Computed values

| compound | space group | system | functional | remark | result | measured |
|---|---|---|---|---|---|---|
| AlSiP3 | Pnma | - | SOGGA | - | volume per atom 17.3 Å^3/atom | volume = 17.61 Å³/atom (diffraction) |
| VN | I41md | (110) surface, 4.7 Å film | r2SCAN meta-GGA | - | IP 3.33 eV | - |
| wurtzite-derived BeSiN₂ | - | Bi-on-Si substitution, 1-in-16 replacement | r2SCAN meta-GGA | - | computed maximum gap around the Fermi energy 2.404 eV; computed HOMO-LUMO gap 0.747 eV | - |
| Ga4 Rh1 Ru2 Sc1 | #166 | - | HSE06 hybrid DFT | - | DOS near EF (about ±0.4 eV) 0.229 states/eV per atom | - |
| Ba1 Pb3 (0001) surface | #166 | film thickness 14.3 Å | HSE06 hybrid DFT | doubtful: it includes the strain energy of another functional's geometry | surface formation energy 0.36 J/m^2 | - |
| Ga2 La2 Ni3 | #11 | neutral Ni monovacancy (6-fold site), 28-atom simulation cell | r2SCAN+rVV10 | - | DOS near EF (about ±0.4 eV) 0.621 states/eV per atom | - |
| Mo1 S7 Te1 W3 | #156 | Se-on-Te substitution, 1-in-4 replacement | rVV10 | - | substitution energy -1.19 eV | - |
| c-Hf₃N₄ | - | Mn-on-Hf substitution, doped with 8.33% manganese | r2SCAN meta-GGA | doubtful: the moment doesn't fit the electron count, so bands are partly filled on this k-mesh | total spin moment ms of the cell 3.931 Bohr magnetons; largest on-site spin moment 3.650 Bohr magnetons | - |
| S1 Sc1 Se1 (001) surface | #12 | film thickness 10.1 Å | PET-MAD-S 1.6 (machine-learned potential) | - | surface formation energy 0.37 J/m^2 | - |
| C4 Hf3 V1 | #221 | Y-on-Hf substitution, 1-in-12 replacement | HISS | - | DOS near EF (about ±0.4 eV) 0.201 states/eV per atom | - |
| Ge4 Sn2 Te7 | #166 | - | r2SCAN+rVV10 | - | a-axis lattice constant 4.179 Å; lattice parameter c 74.31 Å | - |
| Al4 In1 Sb5 (100) surface | #119 | film thickness 6.6 Å | MGGAC | - | IP 5.39 eV | - |
| Ag2 Pd7 | #162 | - | SevenNet-l3i5 (machine-learned potential) | - | Voigt–Reuss–Hill shear modulus 45.59 GPa; E_Hill 124.2 GPa; C11 231.3 GPa; C12 120.5 GPa; C13 102.9 GPa; C33 238.6 GPa | - |
| Pd1 Si1 Ti1 (001) surface | #62 | film thickness 3.7 Å | HSE06 hybrid DFT | - | computed energy band gap 0.00 eV | - |
| Ge1 Hf1 Y1 | #129 | neutral Hf monovacancy, 24-atom cell, chemical potentials of the pure elements | HSE06 hybrid DFT | doubtful: it includes the strain energy of another functional's geometry | ΔEf 1.76 eV | - |
| Cl5 I1 Ru2 | #38 | neutral Cl monovacancy (site 3 of 3), 32-atom simulation cell | r2SCAN+rVV10 | - | average outward breathing displacement of the defect's nearest neighbours 0.109 Å; maximum change in position of a host atom 0.254 Å | - |